With PBE, we obtain for NaBiF2Br2 (P4mm) (+1% biaxial strain in the (001) plane) a frequency of the lowest Γ-point optical mode (negative values denote imaginary frequencies) of -51.18 1/cm.

Calculations on Au2BrF (I41md) with r2SCAN+D3(BJ)-ATM yield a B0 of 25 GPa.

With PBEsol, we obtain for kesterite Cu2ZnSnSe4 (I-4) (-2.25% biaxial strain in the (001) plane) a cell volume per atom of 22.3 Å^3/atom. In experiments on unstrained Cu2ZnSnSe4 (I-42m), the volume is 22.93 Å³/atom (diffraction).

With r2SCAN, we obtain for In₆AsSb₅ (P4̄m2) a calculated bandgap of 0.00 eV.

With PBE+D3(BJ), we obtain for ZrMoSe₂Te₂ (Pm) a ⟨dNN⟩ (Zr site, 6-fold coordination) of 2.770 Å.

With PBE, we obtain for cubic ZrO₂ (under 10 GPa pressure) a frequency of the lowest Γ-point optical mode (negative values denote imaginary frequencies) of 263.9 1/cm, a mean electronic dielectric constant ε∞ of 5.766, a mean long-wavelength refractive index of 2.401 and a birefringence Δn (ne − no) of 0.000. In the lab, ZrO2 (cubic, Fm-3m) at ambient pressure shows an electronic permittivity of 4.8 and a refractive index of 2.17. In the lab, ZrO2 (phase not stated) at ambient pressure shows a size of the birefringence of 0.07.

Calculations on Yb₂SO (P4/mmm) (biaxial ε∥ = -2%, (001) plane) with PBE (remark: doubtful) yield a cell length a of 3.631 Å, an avg. NN distance rNN of 2.568 Å and a minimum first-shell distance around O of 2.568 Å.

With r2SCAN, we obtain for Sc4InN5 (C2/m) a calculated bandgap of 1.13 eV.

Calculations on CdZn3S2Se2 (P3m1) (+2.4% uniaxial strain along [1-100], other dimensions held) with PBE yield an avg. NN distance rNN of 2.455 Å, a minimum first-shell distance around Se of 2.483 Å and a d_max from Se to its first coordination shell of 2.613 Å.

Calculations on the magnesium lead oxide MgPbO₃ (R3c) with PBE+U (remark: doubtful) yield a hole conductivity effective mass (directional harmonic mean) of 1.956 m₀.

With GFN1-xTB (tight binding), we obtain for the indium gallium nitride InGa₅N₆ (Cm) (+2% uniaxial strain parallel to [001]) a cell volume per atom of 13.7 Å^3/atom.

With HSE06@PBE, we obtain for ordered Ta₁.₅Nb₀.₅O₅ (Pm) a calculated smallest direct gap of 4.699 eV.

With PBEsol, we obtain for the sodium bismuth zirconium oxide NaBiZr₂O₆ (R3) (remark: without LO-TO splitting) a highest optical phonon frequency at Γ of 762 1/cm.

Calculations on hexagonal MoP with PBE yield a cell volume per atom of 14.5 Å^3/atom. In the lab, it shows a volume of 14.35 Å³/atom (diffraction).

With WC, we obtain for the gallium scandium aluminum oxide Ga₂ScAlO₆ (R3̄) an average electron effective mass of 0.39 m₀.

Calculations on Ti₂HfCN₂ (Immm) with PET-OMAD-S (machine-learned potential) yield a cell volume per atom of 10.3 Å^3/atom.

With PBE+D3(BJ), we obtain for 1T-HfSe₂ (biaxial ε∥ = -3%, (0001) plane) a cell length a of 3.602 Å, a cell length c of 6.149 Å, a density of 8.085 g/cm³, an avg. NN distance rNN of 2.645 Å, a minimum first-shell distance around Hf of 2.645 Å and a d_max from Hf to its first coordination shell of 2.645 Å. Measurements on unstrained HfSe2 (P-3m1) find a density of 7.46 g/cm³. Measurements on unstrained HfSe2 (octahedral coordination, P-3m1) find a = 3.748, c = 6.159 Å.

With PBE, we obtain for the chromium antimonide CrSb₂ (Fdd2) a cell volume per atom of 23.1 Å^3/atom. In experiments on CrSb2 (Pnnm), the volume is 22.59 Å³/atom (diffraction).

Calculations on anti-Ruddlesden-Popper Ba₄Sb₂O with PBEsol yield an average electron effective mass of 0.16 m₀.

With PBEsol, we obtain for the cobalt nickel germanide CoNi₃Ge₄ (Pm) a minimum first-shell distance around Ge of 2.301 Å and a d_max from Ge to its first coordination shell of 2.840 Å.

Calculations on Al₂NP (P3m1) (biaxial ε∥ = +2%, (0001) plane) with LDA yield a strain energy per atom of 8.485 meV atom⁻¹ and a direction-averaged in-plane stress σip (positive for tension) of 4.512 GPa.

With PBE, we obtain for ordered Hf₀.₇₅Zr₀.₂₅O₂ (I4̄2m) a formation enthalpy of -3.49 eV/atom.

With LAK, we obtain for Pb3SnZr2O9 (Cmmm) a calculated smallest direct gap of 3.269 eV.

Calculations on L10 NiCu (P4/mmm) with LDA (VWN) yield a ρλ product along [001] of 8.781 10⁻¹⁶ Ω m².

With PET-OMAD-S+D3(BJ) (machine-learned potential), we obtain for the mercury zinc telluride Hg₂ZnTe₃ (Imm2) (biaxial ε∥ = +0.75%, (010) plane) a frequency of the lowest Γ-point optical mode (negative values denote imaginary frequencies) of 16.99 1/cm.

Calculations on GeSi3O8 (C2) (+0.8% biaxial strain in the (001) plane) with PBEsol yield a cell volume per atom of 15.0 Å^3/atom.

With PBEsol, we obtain for the hafnium titanium copper germanide HfTiCu₂Ge₂ (I4mm) ((110) in-plane biaxial strain of +3.6%, no out-of-plane cell relaxation) (remark: doubtful) a strain energy per atom of 41.06 meV atom⁻¹.

With HSE06@PBE, we obtain for the potassium lithium niobium oxide KLiNb₂O₆ (R32) a calculated smallest direct gap of 3.841 eV.

Calculations on CoAl₂ intermetallic (P3̄m1) with PET-OMat-S (machine-learned potential) yield a B0 of 116 GPa.

Calculations on AgGaOS (P3m1) (at 5 GPa) with PBEsol (remark: doubtful) yield a mean Fermi velocity ⟨vF⟩ of 2.873 10⁵ m/s.

With PBE, we obtain for BaSr₂P₂O₈ (R3̄m) (biaxial ε∥ = +4.5%, (0001) plane) a cell volume per atom of 14.8 Å^3/atom.

With r2SCAN+SOC, we obtain for Nb (biaxial ε∥ = -0.75%, (001) plane) a calculated bandgap of 0.00 eV. Measurements on unstrained Nb (Im-3m) find a band gap of 0 eV (a metal, no gap).